DFT results

Task: estimate the hybrid DFT (HSE06) result for Ag2AsS3 [Imm2] (-3% biaxial strain in the (100) plane) (remark: doubtful: it relaxed to a cell whose proportions differ from the given one's by over 8%; without LO-TO splitting).
Answer: highest-frequency Γ mode without LO–TO splitting 404 cm⁻¹

Q: What does DFT (PBEsol) give for monoclinic Mg4NbVAs6 [Cm, No. 8] (remark: doubtful: it relaxed to a cell whose proportions differ from the given one's by over 8%; without LO-TO splitting)?
A: The highest-frequency Γ mode without LO–TO splitting is 313 cm⁻¹.

Task: estimate the MS0 result for cubic NiPd3Si8 [Pm-3m, No. 221].
Answer: density of states within about 0.4 eV of the Fermi energy 0.303 states/eV per atom

Task: estimate the r2SCAN+SOC result for Ti2TaW5 [C2/m].
Answer: average volume per atom 16.1 Å^3/atom

Task: estimate the rev-vdW-DF2 result for tetragonal Sr2CuZnN [P4/mmm, No. 123].
Answer: formation enthalpy -0.33 eV/atom

Q: What does optB86b-vdW give for tetragonal Hf3Au2 [I4/mmm, No. 139]?
A: The average volume per atom is 19.7 Å^3/atom.

Q: What does DFT (r2SCAN) give for HfInSe [P4/nmm]?
A: The ρλ product along [001] is 64.65 10⁻¹⁶ Ω m².

Task: estimate the DFT (r2SCAN) result for brookite (TiO2) (-0.8% uniaxial strain along [001]) (remark: without LO-TO splitting).
Answer: highest-frequency Γ mode without LO–TO splitting 866 cm⁻¹
Experimentally, unstrained TiO2 (rutile, P42/mnm) has a highest zone-centre phonon of 826 cm⁻¹ (Raman).

Q: What does r2SCAN+D3(BJ) give for monoclinic ordered TiS0.5Se0.5Te [Pm, No. 6] (remark: without LO-TO splitting)?
A: The highest-frequency Γ mode without LO–TO splitting is 344 cm⁻¹.

Task: estimate the SG4 result for tetragonal Zr2Cd [I4/mmm, No. 139] (remark: without LO-TO splitting).
Answer: highest-frequency Γ mode without LO–TO splitting 181 cm⁻¹

Q: What does DFT (r2SCAN) give for monoclinic ordered CsNaCdTe1.5Se0.5 [C2, No. 5]?
A: The ρ is 4.665 g cm⁻³, the average nearest-neighbor distance is 3.072 Å, the cell length a is 6.731 Å, the unit cell dimension b is 15.69 Å, the lattice parameter c is 6.733 Å and the lattice parameter β (conventional cell) is 90.82 deg.

Task: estimate the MACE-MPA-0 (machine-learned potential) result for cubic La4NiPt3Bi4 [P-43m, No. 215].
Answer: formation enthalpy -0.96 eV/atom